Computed values

## eulytite-type bismuth germanate
RPBE results
computed least direct gap: 3.56 eV
measured: band gap = 4.1 eV (eulytite, 298 K, approximate value)

## lanthanum copper oxyselenide (LaCuOSe) (space group P4/nmm, no. 129)
B3LYP results
computed least direct gap: 2.87 eV
measured: band gap = 2.8 eV (powder, diffuse reflectance absorption edge)

## CaSnSiO5 (space group C2/c, no. 15)
HSE06+D3 results
static dielectric constant: 18.4
measured: static permittivity = 11.4 (polycrystal, microwave dielectric measurement)

## AgBiP2S6 (space group P-1, no. 2)
hybrid DFT (HSE06) results
remark: it relaxed far from the starting structure
volume: 24.4 Å³/atom
measured: volume = 21.67 Å³/atom (293 K, diffraction)